First-principles data

Q: What does SCAN give for Na5CuO2Te (space group P4/mmm)?
A: The theoretical smallest direct gap is 2.141 eV.

Task: estimate the HSE06 result for Ga3Al5PAs7 (space group R3m, #160) (P = 1.5 GPa).
Answer: theoretical smallest direct gap 2.199 eV

Q: What does HSE06+D3 give for C6H12Cl2HgN4O3 (space group P-1, #2)?
A: The theoretical smallest direct gap is 4.424 eV.

Task: estimate the HSE06 result for the yttrium lutetium oxide YLuO3 (space group Pnma, #62) (+3% biaxial strain in (100), no Poisson relaxation).
Answer: theoretical smallest direct gap 5.640 eV

Q: What does HSE06 give for brannerite-type ZnV2O6 (space group C2/m) (+2% uniaxial strain along [001], other dimensions held)?
A: The theoretical smallest direct gap is 3.722 eV and the hole mass (harmonic mean over directions) is 1.243 m_e.
As measured, unstrained ZnV2O6 (C2/m) has a smallest direct gap of 2.6 eV (powder, diffuse reflectance).

Task: estimate the HSE06+D3(BJ) result for C26H26F2N2S3 (space group P-1).
Answer: theoretical smallest direct gap 1.656 eV

Q: What does HSEsol give for Sn4Hg2S3Te3 (space group Pm, #6) (P = 4 GPa)?
A: The theoretical smallest direct gap is 0.863 eV.

Q: What does HSE06+D3(BJ) give for C3H6N8 (space group P-1)?
A: The theoretical smallest direct gap is 5.274 eV.